Within DFT-LDA, Sc2SbS in R-3m, #166 is found to have a B0 of 96 GPa.
MnAu2Ag6 in P-1, #2 (under uniaxial strain of +2% in the [100] direction) was studied in WC, where its DOS near EF (about ±0.2 eV) equals 0.345 states/eV per atom, its spin polarization near the Fermi level equals -20.01 % and its largest on-site spin moment equals 4.033 Bohr magnetons.
Mg3YLu2Ir2Au in Amm2, #38 was studied in DFT (PBEsol), where its ΔHf equals -0.65 eV/atom.
NaHg2GaS4 in P1 was studied in HSE12s, where its calculated band-gap energy equals 1.72 eV.
Within HSE06 hybrid DFT, KLiNb2O6 in Amm2 is found to have a calculated minimum direct band gap of 4.301 eV.
CBrAs in R3m (-1.5% biaxial strain in the (0001) plane) was studied in HSE06+D3, where its effective mass of electrons equals 1.14 m₀.
Ruddlesden-Popper Sr2SnO4 in I4/mmm, #139 (under an applied pressure of 3 GPa) was studied in r2SCAN meta-GGA, where its hole conductivity effective mass (directional harmonic mean) equals 1.366 m₀ and its median of the energy distribution of optical transitions equals 9.671 eV.
Within DFT (PBEsol), ordered Hf0.5Zr0.5Ga in C2, #5 is found to have a cell volume per atom of 18.4 Å3/atom.
V6Ni3Pt in Amm2, #38 (under an applied pressure of 12 GPa) was studied in OFR2, where its calculated band-gap energy equals 0.00 eV.
MnOs6Al5 in Cmmm was studied in MACE-MPA-0 (machine-learned potential), where its ΔHf equals -0.36 eV/atom.
Within r²SCAN+rVV10, CdCl2 in R-3m, #166 is found to have a calculated minimum direct band gap of 4.178 eV. Measurements on it find a band gap of 6.4 eV (single crystal, near-normal-incidence reflectance).
Hf2GeSiO8 in P-4m2 (+1.5% biaxial strain in the (001) plane, other dimensions held) was studied in mBJ, where its hole conductivity effective mass (directional harmonic mean) equals 3.284 m₀.
Within HSE06 hybrid DFT, BaSiO3 in R-3m, #166 (ε_biax = -0.75% in the (0001) plane) is found to have a calculated minimum direct band gap of 5.878 eV, a hole conductivity effective mass (directional harmonic mean) of 1.923 m₀, an E(ε) − E(0) of 1.751 meV atom⁻¹ and a mean biaxial stress (tension positive) of -2.818 GPa.
Mg3Pt2Cd2 in R-3m, #166 was studied in DFT-LDA, where its DOS near EF (about ±0.2 eV) equals 0.359 states/eV per atom.
ReRu2Sb in I4/mmm was studied in r2SCAN meta-GGA, where its DOS near EF (about ±0.2 eV) equals 1.081 states/eV per atom and its ⟨vF⟩ equals 2.956 10⁵ m/s.
Within r²SCAN+rVV10, SnPt3S8 in C2/m, #12 (ε_biax = +2.4% in the (100) plane) is found to have a cell parameter a of 21.64 Å, a unit cell dimension b of 3.664 Å, a cell parameter along the c axis of 6.337 Å, a mass density of 6.635 g/cm³, a nearest-neighbor distance averaged over all atoms of 2.425 Å and a minimum distance from Pt to its nearest neighbors of 2.405 Å.